PBEsol gives ε-ZrH2 (space group I4/mmm) (at 8 GPa) a unit-cell parameter a of 3.483 Å, a unit cell dimension c of 4.189 Å, a crystal density of 6.096 g/cm^3, a mean nearest-neighbor separation of 2.032 Å, a shortest Zr–neighbor distance in the first coordination shell of 2.032 Å and a maximum distance from Zr to its first-shell neighbors of 2.032 Å. Experimentally, ZrH2 (I4/mmm) at ambient pressure has a = 3.495, c = 4.463 Å (diffraction) and a density of 5.61 g/cm³ (298 K).
PBE gives NiAs-type SnCu (space group P63/mmc) (+2.25% uniaxial strain along [0001], other dimensions held) a density of states N(E) averaged over approximately EF ± 0.2 eV of 0.345 states/eV per atom, a mean Fermi velocity ⟨vF⟩ of 10.87 10⁵ m/s and a σ_uniaxial (tensile > 0) of 2.975 GPa.
GFN1-xTB (tight binding) gives CdZnGa4O8 (space group F-43m) a bulk modulus of 87 GPa.
MACE-MPA-0 (machine-learned potential) predicts that B4BaLi8O12Sr (space group Cmmm) has a volume of 11.5 Å³/atom.